Calculated properties

With rev-vdW-DF2, we obtain for erbium chloride in C2/m, #12 an atomic volume of 29.3 Å^3/atom. Calculations on α-lithium oxide with optB88-vdW yield an atomic volume of 8.1 Å^3/atom. When it is measured, the volume is 8.26 Å³/atom (diffraction). Calculations on zinc-blende GaN in F-43m with r2SCAN+D3 yield an atomic volume of 11.3 Å^3/atom. When GaN (P63mc) is measured, the volume is 11.52 Å³/atom (diffraction). Calculations on strontium nitrate in Pa-3, #205 with RPBE yield an atomic volume of 15.2 Å^3/atom. As measured, it has a volume of 13.29 Å³/atom (173 K, diffraction). Calculations on Fe2BP3O12 in P63/m, #176 with B3LYP yield an atomic volume of 12.0 Å^3/atom. In the lab, it shows a volume of 11.49 Å³/atom (293 K, diffraction). With HSE06+D3, we obtain for orthorhombic palladium diselenide an atomic volume of 20.9 Å^3/atom. Experimentally, it has a volume of 21.20 Å³/atom (diffraction). With r2SCAN+D4, we obtain for Ba2V4Te3O18 in C2/c, #15 an atomic volume of 14.9 Å^3/atom. When Ba2V4Te3O18 (C2/c) is measured, the volume is 15.09 Å³/atom (293 K, diffraction). With vdW-DF2, we obtain for wurtzite AlN in P63mc an atomic volume of 10.9 Å^3/atom. Measurements on AlN (P63mc) find a volume of 10.43 Å³/atom (diffraction). Calculations on KCu4AsS4 in P21 with vdW-DF-cx yield an atomic volume of 18.9 Å^3/atom. Measurements on it find a volume of 19.65 Å³/atom (293 K, diffraction). Calculations on FeTe2O5Br in P21/c with DFT-PBEsol yield an atomic volume of 16.4 Å^3/atom. Experimentally, it has a volume of 16.67 Å³/atom (291 K, diffraction). With hybrid DFT (HSE06), we obtain for L12 Mn3Ir in Pm-3m an atomic volume of 14.9 Å^3/atom. With DFT-PBE, we obtain for TaNi3 in P21/m an atomic volume of 12.4 Å^3/atom. Measurements on TaNi3 (Pmmn) find a volume of 12.22 Å³/atom (diffraction). With vdW-DF2, we obtain for rhenium tetraboride in P63/mmc, #194 an atomic volume of 8.4 Å^3/atom. Calculations on B20 CoSi in P213 with PBE0 yield an atomic volume of 10.9 Å^3/atom. Calculations on CeIn3 in Pm-3m, #221 with r2SCANh yield an atomic volume of 26.2 Å^3/atom. Experiment gives CeIn3 (Pm-3m) a volume of 25.80 Å³/atom (diffraction). Calculations on L12 FeNi3 with hybrid DFT (HSE06) yield an atomic volume of 11.2 Å^3/atom. In experiments on it, the volume is 11.14 Å³/atom (diffraction). Calculations on Na2Be4(B2O5)(BO3)2 in P1 with r2SCAN0 yield an atomic volume of 9.4 Å^3/atom. With DFT-PBE, we obtain for K2ZnSn2Se6 in P4/ncc, #130 an atomic volume of 32.4 Å^3/atom. Experiment gives it a volume of 29.55 Å³/atom (293 K, diffraction). Calculations on Rb3Ta2AsS11 in Cc, #9 with revTPSS yield an atomic volume of 27.5 Å^3/atom. When it is measured, the volume is 25.67 Å³/atom (100 K, diffraction). Calculations on CsCl-type LuPd with BEEF-vdW yield an atomic volume of 20.9 Å^3/atom. When LuPd (Pm-3m) is measured, the volume is 19.91 Å³/atom (diffraction). Calculations on B2 YRh in Pm-3m with BLYP yield an atomic volume of 21.1 Å^3/atom. Measurements on YRh (Pm-3m) find a volume of 19.77 Å³/atom (diffraction). Calculations on ZrSeS in P3m1, #156 with optB86b-vdW yield an atomic volume of 23.8 Å^3/atom. With MS2, we obtain for rutile manganese(II) fluoride an atomic volume of 13.2 Å^3/atom. As measured, it has a volume of 13.10 Å³/atom (diffraction). With revTPSS, we obtain for TaCl4 in C2/m an atomic volume of 35.9 Å^3/atom. When it is measured, the volume is 24.57 Å³/atom (diffraction).